Computed values

Calculations on omeiite (OsAs2) with r2SCAN+rVV10, corrected for spin-orbit coupling yield a formation energy of -0.3 eV/atom.
Calculations on calcium titanosilicate (CaTiSiO5) in C2/c with r2SCAN yield a calculated least direct gap of 3.57 eV.
With HSE06+D3, we obtain for La2ZrS5 in Pnma a calculated least direct gap of 1.83 eV.
When CdS (P63mc) is measured, the Poisson's ratio is 0.38. When CdS (hexagonal, P63mc) is measured, the shear modulus is 15 GPa (293 K, polycrystal average from single-crystal data) and the Young's modulus is 42 GPa (polycrystal, 293 K). Calculations on hawleyite (cadmium(II) sulfide) with r2SCANh yield an isotropic shear modulus of 17.5 GPa, an isotropic Young's modulus of 47.9 GPa, an isotropic Poisson's ratio of 0.371, an elastic constant C11 of 74.6 GPa, an elastic constant C12 of 55.5 GPa and an elastic constant C13 of 55.5 GPa.
In experiments on ZnO (P63mc), the zone-centre LO phonon is 583 cm⁻¹ (wurtzite, E1 (E perpendicular to c)). Calculations on wurtzite ZnO in P63mc with PBE+D3 yield a highest phonon at Γ with LO-TO splitting of 534 cm⁻¹.
Calculations on LiSrBO3 in P21/c (on the r2SCAN structure) with an optimally tuned hybrid with spin-orbit coupling yield a calculated least direct gap of 8.25 eV.
In experiments on TiPd (Pmma), a = 4.56 Å (powder, X-ray diffraction, on the paper's own axes). Calculations on B19 TiPd in Pmma with r2SCAN+D3 yield a lattice constant a of 4.488 Å, a lattice constant b of 2.801 Å and a lattice constant c of 4.840 Å.
Experiment gives GaS (P63/mmc) a formation enthalpy of -196 kJ/mol. Calculations on β-gallium monosulfide with r2SCAN+D4 yield a formation energy of -0.8 eV/atom.
Experimentally, Th2Se5 (Pbcn) has a = 7.922, b = 10.716, c = 7.938 Å (diffraction, on the paper's own axes). Calculations on Th2Se5 in Pbcn with LAK yield a lattice constant a of 8.145 Å, a lattice constant b of 10.848 Å and a lattice constant c of 8.179 Å.
Measurements on Si2ON2 (Cmc21) find a formation enthalpy of -925 kJ/mol, or -1.917 eV/atom (sinoite, 298.15 K). With r2SCAN+D3, we obtain for sinoite (disilicon dinitride oxide) a formation energy of -1.9 eV/atom.
With MS2, we obtain for cobalt monoboride (CoB) in Pnma a spin moment of Co of 0.37 μB.
Experiment gives HgTe (F-43m) a bulk modulus of 43 GPa (zincblende). With revTPSS, we obtain for HgTe in F-43m a bulk modulus of 38 GPa.
Experiment gives KSb (P21/c) a band gap of 0.9 eV. With LC-ωPBE, we obtain for KSb in P21/c (on the r2SCAN+rVV10 structure) a calculated least direct gap of 5.38 eV.
Calculations on RbPSe6 in Pca21 (after r2SCAN+rVV10 structural relaxation) with DD-r2SCANH with spin-orbit coupling yield a calculated band gap of 2.9 eV.
As measured, YbAl2 (Fd-3m) has a = 7.88 Å (MgCu2 type (C15)). With r2SCAN, we obtain for cubic Laves phase ytterbium dialuminide a lattice constant a of 7.816 Å.
Calculations on covellite cupric sulfide in P63/mmc with r2SCAN0 yield a calculated band gap of 0.0 eV.
When SrCl2 (Fm-3m) is measured, the bulk modulus is 37.88 GPa (fluorite, single crystal, 300 K, adiabatic, resonance). Calculations on cubic strontium dichloride with r2SCAN yield a bulk modulus of 38 GPa.
With r2SCAN, we obtain for rock-salt strontium monotelluride a formation energy of -2.0 eV/atom.
With rev-vdW-DF2, we obtain for GdAg2 in I4/mmm (remark: in its own antiferromagnetic order) a net magnetic moment of 0.0 μB/atom.
In the lab, FeBO3 (R-3c) shows an ordered moment of 4.7 μB (for Fe, 77 K). With r2SCAN0, we obtain for calcite-type ferric borate a spin moment of Fe of 4.17 μB.
In experiments on MnPtGa (P63/mmc), a = 4.328, c = 5.576 Å (diffraction). With revPBE, we obtain for hexagonal MnPtGa in P63/mmc a lattice constant a of 4.374 Å and a lattice constant c of 5.600 Å.
When Ba4Cu3Ge20 (Pm-3n) is measured, a = 10.676 Å (diffraction). With MS2, we obtain for Ba4Cu3Ge20 in Pm-3n a lattice constant a of 10.596 Å.
As measured, Na2In2GeSe6 (Cc) has a band gap of 2.47 eV (powder, UV-vis-NIR diffuse reflectance). With B3LYP, we obtain for Na2In2GeSe6 in Cc a calculated least direct gap of 2.62 eV.
With r2SCAN+D4, we obtain for RhSn2 in I4/mcm a formation energy of -0.4 eV/atom.